Calculated properties

In experiments on bulk CdZnSe2 (alloy, F-43m), the band gap is 2.1 eV (experimental value quoted from Adachi's 2009 compilation).
Q: What does HSE06@PBE give for a (11-20)-oriented surface of CdZnSe<sub>2</sub> in R3m (film thickness 10.3 Å)?
A: The theoretical band gap is 2.3 eV.

Q: What does DFT (PBEsol) give for K<sub>2</sub>BrCl in P4/mmm?
A: The theoretical band gap is 4.3 eV.

Task: estimate the DFT (PBEsol) result for a sheet of PtSe<sub>2</sub>.
Answer: theoretical band gap 1.4 eV

Task: estimate the DFT (PBEsol) result for Al<sub>5</sub>InN<sub>2</sub>P<sub>4</sub> in Pm.
Answer: theoretical band gap 0.4 eV

In experiments on SrSnO3 (Pnma), the band gap is 3.9 eV (powder, 295 K, UV-Vis-NIR reflectance).
Task: estimate the rSCAN result for tetragonal SrSnO3 in I4/mcm.
Answer: theoretical band gap 2.5 eV

Q: What does r²SCANh give for HfZrN<sub>2</sub>Br<sub>2</sub> in Pmm2?
A: The theoretical band gap is 3.0 eV.

Q: What does HSE06@PBE give for a (11-20)-oriented surface of Al<sub>3</sub>SbAs<sub>2</sub> in P3m1 (film thickness 6.3 Å)?
A: The theoretical band gap is 0.7 eV.

Task: estimate the DFT (PBE) result for a (001)-oriented surface of Cu<sub>2</sub>NiSn in Cmcm (film thickness 4.3 Å).
Answer: theoretical band gap 0.0 eV

Q: What does hybrid DFT (HSE06) give for Nb<sub>3</sub>V<sub>3</sub>As<sub>2</sub> in R32?
A: The theoretical band gap is 0.0 eV.

Q: What does HSE06@PBE give for a sheet of Ge<sub>2</sub>PBr in Pmn2<sub>1</sub> (2-layer)?
A: The theoretical band gap is 1.6 eV.

Task: estimate the PBE0@PBE result for a (110)-oriented surface of beta-Y<sub>2</sub>Si<sub>2</sub>O<sub>7</sub> in C2/m (film thickness 16.1 Å).
Answer: theoretical band gap 6.7 eV

Task: estimate the HSE06@PBE result for Sn2Si3Ge5 in C2.
Answer: theoretical band gap 1.0 eV